Calculated properties

CMo2N2Nb (Pm), -1.2% biaxial strain in the (001) plane
functional: DFT (PBEsol)
volume: 10.8 Å³/atom

Au4CeSi2 (Cmmm), +1.5% biaxial strain in the (100) plane
functional: SevenNet-l3i5 (machine-learned potential)
volume: 19.1 Å³/atom

Ruddlesden-Popper strontium orthostannate (I4/mmm)
functional: DFT (PBEsol)
volume: 14.8 Å³/atom

HfN6Ti3Zr2 (C2/m)
functional: DFT (PBEsol)
volume: 10.6 Å³/atom

Bi3SbTe6 (R3m), -1% biaxial strain in the (0001) plane
functional: DFT-LDA
volume: 32.4 Å³/atom

Si2N2O (Cmc21), -2.4% biaxial strain in the (010) plane
functional: PET-OMAD-S+D3(BJ) (machine-learned potential)
volume: 11.3 Å³/atom
measured: unstrained Si2N2O (Cmc21): volume 11.70 Å³/atom (diffraction)

HfSiO4 (F-43m)
functional: DFT (PBEsol)
volume: 23.0 Å³/atom
measured: HfSiO4 (I41/amd): volume 10.73 Å³/atom (diffraction)

Co2NiSi6 (P-3m1), -1.5% biaxial strain in the (0001) plane
functional: GFN1-xTB (tight binding)
volume: 13.8 Å³/atom

ordered In0.25Ga0.75N (P3m1)
functional: DFT (PBEsol)
volume: 12.4 Å³/atom

ordered Hf0.75Ti0.25O2 (Immm), +1.5% uniaxial strain along [100]
functional: PET-OMat-S (machine-learned potential)
volume: 12.3 Å³/atom

LaO7Si2Y (C2)
functional: DFT (PBE)
volume: 14.0 Å³/atom

ordered Na1.5Li0.5ZnS2 (Imm2), +1.6% uniaxial strain along [100]
functional: DFT (PBEsol)
volume: 19.6 Å³/atom

CoFe (R-3m), started as CuPt type
functional: EAM (force field)
volume: 11.3 Å³/atom
measured: CoFe (Pm-3m): volume 11.66 Å³/atom (diffraction)

Al2IrRh (P4/mmm), -1% biaxial strain in the (001) plane
functional: DFT-LDA
volume: 12.9 Å³/atom

Cu2InGaSe4 (I-4), +1.5% biaxial strain in the (110) plane
functional: PET-OMAD-S+D3(BJ) (machine-learned potential)
volume: 22.4 Å³/atom

BiS3Sb (R3m), -3% uniaxial strain along [1-100]
functional: MACE-MPA-0+D3(BJ) (machine-learned potential)
volume: 24.6 Å³/atom

SrInMnO4 (I4mm)
functional: DFT (PBEsol)
remark: not the ground state
volume: 12.2 Å³/atom

As4B3In2N (R3m)
functional: PET-OMAD-S (machine-learned potential)
volume: 16.0 Å³/atom

stannite-type copper zinc tin sulfide, -3% uniaxial strain along [001]
functional: DFT (PBE)
volume: 20.3 Å³/atom
measured: unstrained Cu2ZnSnS4 (I-4): volume 20.02 Å³/atom (293 K, diffraction)

AgInB2C2 (P-3m1), at 3 GPa
functional: PET-OMAD-S (machine-learned potential)
volume: 10.8 Å³/atom

L10 PdZn (P4/mmm), -0.8% uniaxial strain along [001]
functional: DFT (PBE)
volume: 14.4 Å³/atom
measured: unstrained PdZn (P4/mmm): volume 14.06 Å³/atom (diffraction)

B2 AuLu, -2% biaxial strain in the (111) plane
functional: SCAN
volume: 20.4 Å³/atom
measured: unstrained AuLu (Pm-3m): volume 21.35 Å³/atom (diffraction)

C15 ZrV2 (Fd-3m), -0.5% biaxial strain in the (110) plane
functional: DFT (PBEsol)
volume: 15.9 Å³/atom
measured: unstrained ZrV2 (Fd-3m): volume 17.15 Å³/atom (diffraction)

As4Mo3Ta (Fmm2)
functional: DFT (PBE)
volume: 16.7 Å³/atom

InGaN2 (P3m1), +1% biaxial strain in the (10-10) plane
functional: DFT (PBEsol)
volume: 13.6 Å³/atom

GeO6Si2 (C2), -1.5% biaxial strain in the (001) plane
functional: rigid-ion Morse (force field)
volume: 13.4 Å³/atom

Pb2TeSeO6 (Pm)
functional: DFT (PBEsol)
volume: 16.2 Å³/atom

CNb2O (R-3m)
functional: DFT (PBE)
volume: 11.6 Å³/atom

ordered Cs0.5K0.5F (R-3m)
functional: DFT-LDA
volume: 20.7 Å³/atom

ZnSiN2 (P-6m2)
functional: PBE+D3(BJ)
volume: 11.5 Å³/atom

Li2NiTiS4 (P2/m), -2% uniaxial strain along [001]
functional: DFT (PBEsol)
volume: 15.0 Å³/atom

ordered SnS1.25Se0.75 (Cm)
functional: DFT (PBEsol)
volume: 24.3 Å³/atom